formula	space group	case	theory	remark	result	expt.
RhSeI	No. 11	two-dimensional crystal, 2 layers	rev-vdW-DF2	-	computed band gap 0.80 eV	-
Co4Hf2SiGe3	No. 38	-	r²SCAN	-	density 10.03 g/cm³; mean distance to the nearest neighbour 2.368 Å; lattice constant a 5.315 Å; lattice constant b 5.313 Å; lattice constant c 9.834 Å; mean distance from Si to its 5 nearest neighbours 2.240 Å	-
CoPSe	Pca21	S substituting for P, 1 in 8	r²SCAN	-	lattice constant a 5.585 Å; lattice constant b 5.617 Å; lattice constant c 5.578 Å; mean distance from the doped site to its 4 nearest neighbours 2.276 Å; change in volume per atom 0.402 %	-
PtAl3	No. 62	-	HSE06	doubtful	density of states within about 0.4 eV of the Fermi level 0.200 states/eV per atom	-
MgZn6O7	R3m	neutral Zn vacancy (site 1 of 6), 42-atom cell	r2SCAN+D3(BJ)	-	net spin moment of the cell 1.966 μB; largest spin moment on one atom 0.363 μB	-
Hg2SSe	No. 122	-	PET-OMAD-S (machine-learned potential)	-	bulk modulus 54 GPa	-
Ge7Si5C2	No. 160	-	LDA	-	density of states within about 0.4 eV of the Fermi level 0.086 states/eV per atom	-
U4Ir4TlIn	P4/m	-	HISS	doubtful: it includes the strain energy of another functional's geometry	energy of mixing from U2Ir2In and U2Ir2Tl in the P4/mbm structure -29.18 meV/atom	-
In2SeS	No. 156	neutral Se vacancy (site 1 of 3), 36-atom cell	r2SCAN0	doubtful: the k-mesh, or the interpolation on it, may be too coarse	computed widest gap near the Fermi level 1.906 eV; computed gap between filled and empty levels 1.906 eV	-
AgCu8	No. 148	(0001)-oriented surface, 6.3 Å film	BLYP	-	work function 4.35 eV	-
FeGa3	No. 136	Be at the Ga position (2-fold site), 1 in 24	LDA	-	computed widest gap near the Fermi level 0.209 eV; computed gap between filled and empty levels 0.000 eV	-
HfTiSnS6	No. 8	two-dimensional crystal, 2 layers	LDA	doubtful	ionization energy 6.60 eV	-
HfZrCN	No. 156	-	rMS-RPBEl	-	density of states within about 0.4 eV of the Fermi level 0.222 states/eV per atom	-
CdZn2O3	No. 9	(010)-oriented surface, 15.1 Å film	r²SCAN	-	electron affinity 4.86 eV	-
SnSSe	C2/m	-	r2SCAN+D3(BJ)	doubtful	electron effective mass 0.63 electron masses	-
CaNiSi2	C2/c	As substituting for Si (4-fold site), 1 in 16	r²SCAN	-	substitution energy -0.05 eV	-
AgCr4AlS8	No. 216	neutral Cr vacancy, 28-atom cell	PBEsol	not the ground state	net spin moment of the cell 18 μB; largest spin moment on one atom 2.706 μB	-
monoclinic Ga2S3	No. 9	Hg at the Ga position (site 1 of 2), 1 in 16	PBEsol	-	substitution energy 2.21 eV	-
ScZrAl	No. 107	(110)-oriented surface, 11.1 Å film	r2SCAN+SOC	doubtful: it includes the strain energy of another functional's geometry	surface energy 1.56 J/m²	-
VMoP2	No. 164	-	PET-MAD-S 1.6 (machine-learned potential)	-	elastic constant C44 243.0 GPa; Poisson's ratio (Hill average) 0.190; longitudinal speed of sound in a polycrystal 8.083 km/s; transverse speed of sound in a polycrystal 5.001 km/s; elastic Debye temperature 684.0 K	-
Ag2HgO4	I41/a	neutral Ag vacancy, 28-atom cell	HSE06	doubtful	computed widest gap near the Fermi level 0.749 eV	-
L21 NbCo2Al	-	(110)-oriented surface, 8.3 Å film	PET-OMat-S (machine-learned potential)	-	surface energy 2.03 J/m²	-
PdAu3Al	C2/m	-	HSE06	-	density of states within about 0.2 eV of the Fermi level 0.238 states/eV per atom	-
CdZn3O4	No. 6	Cu at the Cd position (site 2 of 2), 1 in 4	r²SCAN	-	computed widest gap near the Fermi level 0.422 eV; computed gap between filled and empty levels 0.422 eV	CdZn3O4 (alloy, P63mc): band gap = 2.46 eV (film, near-band-edge luminescence)
B2 ScCo	-	Al at the Co position, 1 in 16	PBEsol	doubtful	substitution energy 0.18 eV	-
ScAlN2	No. 156	(11-20)-oriented surface, 6.6 Å film	PET-OMat-S (machine-learned potential)	-	surface energy 1.44 J/m²	-
PdNi4AlP	P4/mmm	Cu substituting for Pd, 1 in 4	r²SCAN	-	lattice constant a 3.618 Å; lattice constant c 6.299 Å; mean distance from the doped site to its 12 nearest neighbours 2.561 Å; change in volume per atom -0.909 %	-
Zn2STe	No. 160	As at the S position (site 1 of 2), 1 in 8	HSE06	doubtful: it includes the strain energy of another functional's geometry	substitution energy 2.06 eV	-
A15 Mo3Si	-	Cd at the Mo position, 1 in 24	PBEsol	doubtful: the average over energy may be far from the value at the Fermi level itself, and can even change the other way	density of states within about 0.4 eV of the Fermi level 0.516 states/eV per atom	-
InAlGaP2As	No. 5	-	r2SCANh	-	energy of mixing from InAl2P2As and InGa2P2As in the Imm2 structure 1.787 meV/atom	-
Zr5BN4	No. 87	Ti at the Zr position (next to 1 B and 5 N), 1 in 15	PET-MAD-S 1.6 (machine-learned potential)	-	substitution energy 0.45 eV	-
Ti3Ni	No. 223	Zn at the Ni position, 1 in 8	HSE06	-	substitution energy 0.09 eV	-